| Crystal | Symmetry | Case | expt. | Method | Remark | Result |
|---|---|---|---|---|---|---|
| rhombohedral Pb2Hg2SnSe5 | R3m | - | - | DFT (PBEsol) | - | volume 26 Å³ per atom |
| Hf4NbWSe6Te6 | P1 | - | - | hybrid DFT (HSE06) | - | theoretical band gap 0.0 eV |
| Re3ZrS4Te4 | R3m | - | - | hybrid DFT (HSE06) | doubtful: it includes the strain energy of another functional's geometry | formation energy -0.6 eV per atom |
| trigonal Cs2ReF6 (cesium hexafluororhenate(IV)) | P-3m1 | (0001) plane strained biaxially by +1.5%, remaining dimensions unchanged | - | DFT (PBEsol) | - | net magnetic moment 0.3 μB per atom |
| monoclinic V8CrW3 | C2/m | - | - | DFT (PBEsol) | - | volume 14 Å³ per atom |
| trigonal Sn3SeTe2 | P-3m1 | in the unit cell of Ge3SeTe2 | - | DFT (r2SCAN) | - | mean distance to the nearest neighbour 2.903 Å; mean distance from the Sn site to its 6 nearest neighbours 2.927 Å |
| monoclinic ordered Hg0.75Zn0.25Te | Pc | - | - | DFT (r2SCAN) | - | energy relative to the I-42m order 4.285 meV/atom |
| monoclinic Al3In2N2Sb3 | Cm | - | - | PET-OMat-S (machine-learned potential) | without LO-TO splitting | highest zone-center phonon frequency 668 cm⁻¹ |
| Cu4I3Cl | P-43m | -0.5% biaxial strain in the (001) plane | - | GFN1-xTB (tight binding) | - | mean electron effective mass 0.22 electron masses |
| monoclinic ordered TaRhAs0.75P0.25 | Pm | - | - | PET-OMat-S (machine-learned potential) | - | volume 15 Å³ per atom |
| Ta4CoFe3 | P4/mmm | - | - | r²SCAN+rVV10 | - | formation energy -0.1 eV per atom |
| tetragonal Mn2NiIn3 | P4/mmm | - | - | MACE-MPA-0 (machine-learned potential) | - | elastic constant C44 53.15 GPa; Poisson's ratio (Hill average) 0.312; longitudinal speed of sound in a polycrystal 3.890 km/s; transverse speed of sound in a polycrystal 2.034 km/s; elastic Debye temperature 262.6 K |
| rhombohedral PuPt5 | R3m | - | - | DFT (PBEsol) | - | lattice constant a 5.239 Å; lattice constant c 12.85 Å; density 19.88 g/cm³; mean distance to the nearest neighbour 2.763 Å |
| rhombohedral MgTi2TaO6 | R3 | (0001) biaxial strain, ε = -0.8% | - | DFT (PBEsol) | - | volume 10 Å³ per atom |
| monoclinic Pd3Ni2 | C2/c | AFM, alternating (001) planes | - | DFT (r2SCAN) | - | volume 14 Å³ per atom |
| monoclinic YLuH2O2S2 | Pm | (001) plane strained biaxially by +2.4%, remaining dimensions unchanged | - | HSE06+BSE | - | reflectance at 589 nm 15.61 %; refractive index at 589 nm 2.306 |
| orthorhombic SiSe2 (silicon diselenide) | Ibam | pressure: 2 GPa | - | DSH | - | onset of strong absorption (10 per μm) 4.304 eV; reflectance at 589 nm 17.39 %; refractive index at 589 nm 2.430; extinction coefficient at 589 nm 0.000; refractive index at 193 nm 2.953; extinction coefficient at 193 nm 1.661 |
| rhombohedral Cd3SnZnSe5 | R3m | - | - | hybrid DFT (HSE06) | doubtful: it includes the strain energy of another functional's geometry | formation energy -0.5 eV per atom |
| orthorhombic K2PdS2 | Cmc21 | - | - | DD-RSH-CAM | - | theoretical smallest direct gap 3.537 eV |
| trigonal ZrWSe2Te2 | P-3m1 | - | - | DFT (r2SCAN) | doubtful: it includes the strain energy of another functional's geometry | formation energy -0.5 eV per atom |
| MnFe2PdNi2 | Pmmm | - | - | DFT (PBEsol) | not the ground state | spin polarisation near the Fermi level 16.01 % |
| monoclinic Ag2ZnSiO4 | C2/m | - | Ag2ZnSiO4 (Pc): volume = 12.98 Å³/atom (diffraction) | DFT (r2SCAN) | - | volume 11 Å³ per atom |
| KNi2Sb2P2 | Immm | +4.5% shear strain between [010] and [001] | - | DFT (PBEsol) | - | density of states within about 0.2 eV of the Fermi level 0.408 states/eV per atom; energy relative to the unstrained cell 2.491 meV/atom; shear stress 0.736 GPa |
| hexagonal Nb3MoN4 | P-6m2 | (0001) biaxial strain, ε = +1% | - | DFT (PBEsol) | - | theoretical band gap 0.0 eV |
| Mg5S3Se2 | Immm | - | - | DFT (PBEsol) | - | bulk modulus 72 GPa |
| monoclinic C16H6Cl2N4 | P21/c | - | volume = 11.69 Å³/atom (296 K, diffraction) | r²SCAN+D4 | - | volume 11 Å³ per atom |
| In5As2Sb3 | R3m | - | InAs0.4Sb0.6 (alloy, F-43m): optical gap = 0.1 eV (298 K, approximate composition of gap minimum; may be raised by Moss-Burstein shift, optical absorption) | vdW-DF-cx | - | theoretical band gap 0.0 eV |
| cubic NiFe | Pm-3m | - | - | DFT (PBEsol) | doubtful | mean Fermi velocity 2.390 10⁵ m/s |
| trigonal CdZn5Se2Te4 | P3m1 | - | - | PET-MAD-S 1.6 (machine-learned potential) | - | elastic constant C44 18.46 GPa; Poisson's ratio (Hill average) 0.298; longitudinal speed of sound in a polycrystal 3.753 km/s; transverse speed of sound in a polycrystal 2.011 km/s; elastic Debye temperature 221.3 K |
| Sr5N2Se2 | C2/m | -3% biaxial strain in the (001) plane | - | hybrid DFT (HSE06) | - | longest distance from Se to its first shell of neighbours 3.221 Å; strain normal to the (001) plane 2.270 % |
| rhombohedral SnSi8C | R3m | uniaxially strained by -2.4% along [11-20] | - | GFN1-xTB (tight binding) | - | theoretical band gap 0.0 eV |
| trigonal Hf3B2N | P-3m1 | +2.4% strain along [0001], no Poisson relaxation | - | DFT (r2SCAN) | - | mean distance to the nearest neighbour 2.368 Å; shortest distance from B to its first shell of neighbours 2.396 Å; longest distance from B to its first shell of neighbours 2.397 Å |